DFT results

1. BaCdPb2 (space group Amm2): DFT-LDA DOS near EF (about ±0.2 eV) 0.420 states/eV per atom, mean magnitude of the group velocity on the Fermi surface 5.734 10⁵ m/s
2. tetragonal TiPbO₃: SevenNet-l3i5+D3(BJ) (machine-learned potential) (remark: without LO-TO splitting) highest optical phonon frequency at Γ 654 cm-1; vs expt.: highest zone-centre phonon 626.8 cm⁻¹ (tetragonal perovskite, ceramic, 300 K, unpolarised Raman)
3. trigonal GeSi₃O₈ (space group #143): r²SCAN a 5.066 Å, length of lattice vector c 8.725 Å, density 2.440 g cm⁻³, average nearest-neighbour interatomic distance 1.618 Å, shortest O–X distance (X in the first shell) 1.602 Å, distance from oxygen to the furthest atom in its first coordination sphere 1.733 Å
4. tetragonal SnGa₂Ti₂Ge (space group #99), ε_[110] = -0.5%, uniaxial: DFT-LDA DOS near EF (about ±0.2 eV) 0.644 states/eV per atom
5. SnPtTe4, sheet, +1.2% biaxial strain in its plane: GGA-PBEsol average nearest-neighbour interatomic distance 2.732 Å, thickness between the outermost atoms 3.251 Å, shortest Pt–X distance (X in the first shell) 2.693 Å, distance from platinum to the furthest atom in its first coordination sphere 2.694 Å
6. ScAlSi2O7 (space group C2): MACE-MPA-0 (machine-learned potential) (remark: without LO-TO splitting) highest optical phonon frequency at Γ 1053 cm-1
7. ZnGa2S4 (space group P-42m): PBEsol+D3 (remark: doubtful: it includes the strain energy of another functional's geometry) formation energy -0.95 eV per atom
8. InSb₃S₆, ultrathin sheet: HSE06@PBE calculated lowest direct bandgap 1.695 eV
9. SbGa4AlN6 (space group P3m1), on the lattice of YGa4AlN6: r²SCAN (remark: doubtful) DOS near EF (about ±0.4 eV) 0.179 states/eV per atom
10. rhombohedral FeBiO₃ (space group #161), at 1.5 GPa: HSE net magnetic moment μ 0.00 μB/atom; vs expt.: FeBiO3 (perovskite): saturation moment per atom 0.01 μB (in a saturating field, 5 K, weak ferromagnetism of canted antiferromagnet, epitaxial film, SQUID magnetometry)
11. In3GaSe3S, sheet, +0.75% biaxial strain in its plane: DFT-LDA EA 4.54 eV
12. tetragonal CrO (space group #131), -1.6% isotropic strain within the (001) plane: SCAN (remark: doubtful) directionally averaged hole effective mass (harmonic mean) 2.346 m₀
13. orthorhombic MnTa (space group #65): GGA-PBE volume 14.7 Å³ per atom
14. VMoO5 (space group I4mm): CHGNet 0.3.0 (machine-learned potential) volume 17.3 Å³ per atom; vs expt.: VMoO5 (P4/n): volume 13.30 Å³/atom (diffraction)
15. monoclinic Cd₂MgSe₃ (space group #4), uniaxially strained by +1% along [010], zero transverse strain: mBJ CBM effective mass 0.22 m₀
16. Nb (space group Fm-3m): r²SCAN volume 18.9 Å³ per atom; vs expt.: Nb (Im-3m): volume 17.98 Å³/atom (diffraction)